Simulation summary

According to r2SCAN, Sn2BiSb4 (space group R-3m) has a ΔHf of 0.06 eV per atom.
According to r2SCAN, Mg2Rh2B (space group Cmmm) has a ΔHf of -0.55 eV per atom.
According to HSE06, BeCl2 (space group I-42d) has a calculated direct band gap of 7.71 eV.
According to r2SCAN, Ca7ZrN6 (space group Ibam) has a calculated electronic band gap of 1.61 eV.
According to r2SCAN, from the optical spectrum, SrBiTiNbO6 (space group F-43m) has a Drude plasma frequency of 4.21 eV.
According to r2SCAN+rVV10, AuTaO3 (space group P2/m) has a ρ_calc of 9.92 g/cm3 and an energy of cohesion of 6.20 eV per atom.
At the r2SCAN level, Ta2VWSe6 (space group P6322) (temperature: 300) (remark: without scattering by spins) shows a max. principal κL (300 K, BTE, r2SCAN) of 13.61 W m⁻¹ K⁻¹, an average lattice thermal conductivity κL at 300 K without isotope scattering (Boltzmann transport equation, r2SCAN) of 10.62 W m⁻¹ K⁻¹, an aa component of the lattice thermal conductivity tensor at 300 K (BTE with r2SCAN force constants) of 13.61 W m⁻¹ K⁻¹, a r2SCAN lattice thermal conductivity κL in the b direction at 300 K from the phonon Boltzmann equation of 13.61 W m⁻¹ K⁻¹ and a κL,c(300 K) from DFT (r2SCAN) + phonon BTE of 3.96 W m⁻¹ K⁻¹.
At the r2SCAN level, PdAu3Sb4 (space group P-3m1) shows a modulus of rigidity of 20 GPa and a tensile modulus of 55 GPa.
According to r2SCAN, BiMg35O36 (space group I4/mmm) (remark: the magnetic order is undecided) has a net magnetic moment μ of 0.01 μB/atom.
According to r2SCAN, NiMn5N5 (space group P4/mmm) has a bulk modulus B of 204 GPa.
At the r2SCAN level, the LiPr2FeO6 (11-2) surface (space group P21/c) shows a specific surface energy of 1.22 J/m^2.
At the r2SCAN+rVV10 level, C49 TiSi2 (space group Cmcm) shows a bulk modulus B of 138 GPa. When TiSi2 (Fddd) is measured, the bulk modulus is 148.9 GPa (single crystal, Hill average of Nakamura's measured elastic constants).
At the r2SCAN+U level, Ca3WO6 (space group Pc) shows a modulus of rigidity of 62 GPa and a tensile modulus of 160 GPa.
According to HSE06, KLaCu2B2Se6 (space group P-3) (remark: without LO-TO splitting) has a highest phonon wavenumber at q = 0 (without LO–TO splitting) of 741 1/cm.
According to HSE06, CdCN2 (space group R-3m) has a calculated direct band gap of 3.75 eV and a calculated E_gap with SO coupling of 3.63 eV.
According to strained cells' stresses (r2SCAN+rVV10), Hg2AsP3 (space group Pc) (temperature: 600, bands: hse06, carriers: holes, doping: 19) has an input longitudinal modulus for the AMSET calculation of 100 GPa.